Computed values

CaIrO3-type NaMgF3 was studied in r²SCAN, where its mass per unit volume equals 3.18 g/cm^3, its formation energy with respect to competing phases equals 28 meV atom⁻¹ and its atomization energy per atom equals 4.57 eV per atom. As measured, NaMgF3 (orthorhombic perovskite, Pnma) has a density of 3.058 g/cm³ (298 K).

Within GGA-PBE, gamma′-Ni3Al (Pm-3m) is found to have a maximum local moment m_max of 0.28 μB, a magnetization of 0.19 T, an absolute value of the spin polarization at E_F of 63 % and an energy change from FM to the most stable non-FM ordering of 7 meV per magnetic atom. Measurements on it find an ordered moment of 0.075 μB (cubic Cu3Au type (L1_2), for Ni, magnetisation) and a net moment of 0.0563 μB/atom (at a low temperature).

LaRhSb (Pnma) was studied in r²SCAN, where its formation energy from the elements equals -1.1 eV per atom.

GaAs with Be impurities at 10^20.46 cm⁻³, grown at 900 °C under conditions corresponding to 0.72 on a scale from anion-poor (0) to anion-rich (1) was studied in VASP (PBEsol) (remark: in holes, at the solubility limit), where its doping limit in cm⁻³ (log10) equals 20.88.

sinhalite (MgAlBO4) was studied in HSE, where its calculated band-gap energy equals 8.3 eV.

Within r²SCAN, MoS2: monolayer MoS2 with 1 C and 1 H added, and 3 S removed, structure 4b0245 is found to have an energy relative to the initial configuration of -0.11 eV.

AgTe3 (P4/mmm) was studied in r2SCAN+rVV10, where its mass per unit volume equals 7.22 g/cm^3, its formation energy with respect to competing phases equals 39 meV atom⁻¹, its atomization energy per atom equals 2.66 eV per atom and its DOS at E_F equals 0.48 per eV per atom.

Within DD-r2SCANH with spin-orbit coupling, Ag5Ga5Te6S4 (C222) is found to have a calculated band-gap energy of 1.3 eV.